## Cd₆TeS₄Se (Cm)
HSE06 results
calculated bandgap energy: 1.86 eV

## AlYI₄ (C2/m)
r2SCAN+rVV10 results
mean atomic volume: 40.1 A^3/atom

## BiZnTi (I4/mmm)
r²SCAN results
mean atomic volume: 20.4 A^3/atom

## CuLaO₃ (R-3c), under uniaxial strain of -1.2% in the [11-20] direction
r²SCAN results
mean atomic volume: 11.4 A^3/atom
lab value: unstrained CuLaO3 (R-3c): volume = 11.54 Å³/atom (diffraction)

## RhAgSrH₆ (F-43m), cell parameters taken from CaAgRhH₆
r²SCAN results
softest optical mode frequency at q = 0 (negative if unstable): 81.08 cm-1
mean electronic dielectric constant ε∞: 5.143
mean long-wavelength refractive index: 2.268
ne − no: 0.000

## MgBa₂SeO₆ (Fm-3m)
PBEsol results
G_Hill: 80.13 GPa
polycrystalline Young's modulus (Hill): 199.0 GPa
elastic stiffness constant C11: 201.3 GPa
elastic stiffness constant C12: 92.07 GPa
elastic stiffness constant C44: 103.6 GPa

## NaGeP (P6₃mc)
revTPSS results
harmonic average of the effective mass of holes over crystal directions: 0.453 m₀

## CuRu₂Y₃ (P4/mmm)
HSE06 results
remark: doubtful: it includes the strain energy of another functional's geometry
E_f: -0.43 eV atom⁻¹

## calcium scandate (Fd-3m)
PET-MAD-S 1.6 (machine-learned potential) results
mean atomic volume: 13.3 A^3/atom
lab value: CaSc2O4 (Pnma): volume = 11.80 Å³/atom (diffraction)

## Ta3Nb3Ir2 (Pmm2)
HSE06 results
calculated bandgap energy: 0.00 eV

## BaAl2ZrO6 (P-3m1)
r²SCAN results
electron band mass: 1.74 m₀

## HfMgSiO₅ (Cc), external pressure of 12 GPa
r²SCAN results
calculated Eg (direct): 5.252 eV

## Al₅CoZr (P4/mmm)
AM05 results
DOS within ~0.2 eV of EF: 0.339 states/eV per atom

## V3Re (Fm-3m)
r2SCAN-L results
DOS within ~0.2 eV of EF: 1.010 states/eV per atom
average band velocity magnitude at EF: 4.383 10⁵ m/s

## Al₂TlIn₂Sb₅ (Imm2)
r2SCAN0 results
calculated Eg (direct): 1.202 eV

## ZrBaN₂ (R-3m)
HSE06 results
remark: doubtful
calculated Eg (direct): 0.836 eV
lab value: ZrBaN2 (P4/nmm): smallest direct gap = 1.99 eV (298 K, diffuse reflectance)

## NbV2Rh3 (P4/mmm)
r²SCAN results
lattice parameter along the a axis: 2.773 Å
lattice parameter c: 11.03 Å
D_calc: 9.859 g/cc
average nearest-neighbor distance: 2.631 Å

## TlKI₂ (R3m)
PET-MAD-S 1.6 (machine-learned potential) results
softest optical mode frequency at q = 0 (negative if unstable): 40.12 cm-1

## TaNb₂ (C2/m), under uniaxial strain of +0.5% in the [100] direction
PBEsol results
remark: doubtful: it relaxed to a cell whose proportions differ from the given one's by over 8%
softest optical mode frequency at q = 0 (negative if unstable): 152.6 cm-1

## ordered ZnS₀.₂Te₀.₈ (I-4m2)
PBEsol results
mean atomic volume: 26.0 A^3/atom

## GaMo₃C₂ (P6₃/mmc), cell parameters taken from V₃GaC₂
PBEsol results
calculated bandgap energy: 0.00 eV

## MnV₂ (I4/mmm)
PBEsol results
mean atomic volume: 11.9 A^3/atom

## FeCaBa (P2₁/m)
r²SCAN results
DOS within ~0.2 eV of EF: 0.703 states/eV per atom
degree of spin polarisation around EF: -23.42 %
max. atomic spin moment ms: 2.862 μB

## ZnAgYLa (F-43m)
r²SCAN results
lattice parameter along the a axis: 7.408 Å
D_calc: 6.553 g/cc
average nearest-neighbor distance: 3.208 Å